Computed values

1. BaSrHf2O6 in Pmm2: DFT-PBEsol calculated band gap 3.49 eV
2. ITl, nanosheet: DFT-PBEsol calculated minimum direct band gap 2.477 eV
3. TiNb5CN5 in P3m1, at 8 GPa: DFT-PBEsol atomic volume 10.2 A^3/atom
4. TaTiN2 in P-6m2: MACE-MPA-0 (machine-learned potential) formation enthalpy -1.27 eV/atom
5. Lu in P6_3/mmc, +3% biaxial strain in the (0001) plane: optB88-vdW density of states N(E) averaged over approximately EF ± 0.2 eV 1.613 states/eV per atom, mean Fermi speed 3.288 10⁵ m/s, total energy per atom referenced to zero strain 17.33 meV atom⁻¹, average in-plane stress (σxx + σyy)/2 (tensile > 0) 3.169 GPa
6. Ba2Cl2CsP in P-6m2: DFT (LDA) mass density 4.131 g cm⁻³, mean distance to the closest neighbouring atom 3.214 Å, lattice parameter along the a axis 4.435 Å, c-axis lattice parameter 12.02 Å, mean bond length between the Cl site and its 6 nearest neighbours 3.328 Å
7. Co2Fe2Ni3Pt in Pmm2: DFT-PBE magnetic moment per atom 1.42 μB/atom
8. B2 MgAg in Pm-3m: SevenNet-l3i5 (machine-learned potential) formation enthalpy -0.24 eV/atom; vs experimental value: formation enthalpy = -36.9 kJ/mol (at 273 K, by solution calorimetry)
9. AuInSi in I4mm: PW91 density of states N(E) averaged over approximately EF ± 0.2 eV 0.470 states/eV per atom, mean Fermi speed 9.152 10⁵ m/s
10. SnIn in C2/m: vdW-DF2 atomic volume 34.2 A^3/atom
11. MnP-type PdSi in Pnma: DFT-PBEsol mass density 7.681 g cm⁻³, mean distance to the closest neighbouring atom 2.434 Å, lattice parameter along the a axis 5.587 Å, b-axis length 3.419 Å, c-axis lattice parameter 6.088 Å, mean bond length between the Pd site and its 10 nearest neighbours 2.653 Å; vs experimental value: density = 7.69 g/cm³, a = 5.617, b = 3.391, c = 6.153 Å (diffraction, on the paper's own axes)
12. CoFe2Ni in R-3m: PET-OMat-S (machine-learned potential) elastic constant C44 45.36 GPa, νH 0.369, polycrystalline longitudinal sound velocity 5.215 km s⁻¹, vt (polycrystal) 2.377 km s⁻¹, ΘD (elastic) 356.1 K
13. ordered In0.5Al0.5P in R3m, -2% biaxial strain in the (0001) plane: DFT-r2SCAN electron effective mass m* 0.36 m0
14. Pb2CGe in R3m, +1.8% shear strain between [0001] and [1-100]: DFT-PBEsol mean distance to the closest neighbouring atom 2.407 Å, minimum first-shell distance around Pb 2.278 Å, longest Pb–neighbour distance in the first coordination sphere 2.427 Å
15. HfSi4TiW2 in Pm: SevenNet-0 (machine-learned potential) lowest optical-branch frequency at the BZ center (negative for an imaginary mode) 71.34 cm⁻¹
16. ordered Cd0.5Hg0.5Se in Pmn2_1: PET-MAD-S 1.6 (machine-learned potential) K0 47 GPa
17. FeNi2O6Sb in P2_1/c: DFT-r2SCAN magnetic moment per atom 0.10 μB/atom
18. CaO6SrZr2 in I-42m, +2% uniaxial strain along [001]: SevenNet-l3i5 (machine-learned potential) atomic volume 14.1 A^3/atom
19. AuInO in Cmme: DFT-PBE (remark: doubtful) formation enthalpy -0.32 eV/atom
20. CuHf2Ni in Amm2, -0.5% biaxial strain in the (001) plane: DFT-PBEsol longest Cu–neighbour distance in the first coordination sphere 2.747 Å
21. Sr3Hf2SnO9 in P-3m1, +1.6% biaxial strain in the (0001) plane: DFT-PBEsol lattice parameter along the a axis 5.868 Å, c-axis lattice parameter 6.985 Å, mass density 7.037 g cm⁻³, mean distance to the closest neighbouring atom 2.219 Å, minimum first-shell distance around Hf 2.054 Å, longest Hf–neighbour distance in the first coordination sphere 2.058 Å
22. WMoSSe3 in Cm, +5.4% shear strain between [010] and [100]: DFT (LDA) (remark: doubtful: the k-points may have missed a band edge, or a crossing of bands) calculated minimum direct band gap 1.295 eV
23. spinel CrCuS4Ti in Imma, +1% biaxial strain in the (100) plane, other dimensions held: DFT-r2SCAN magnetic moment per atom 0.43 μB/atom
24. Sn3SSeTe in Imm2: PET-OMat-S (machine-learned potential) lowest optical-branch frequency at the BZ center (negative for an imaginary mode) -84.39 cm⁻¹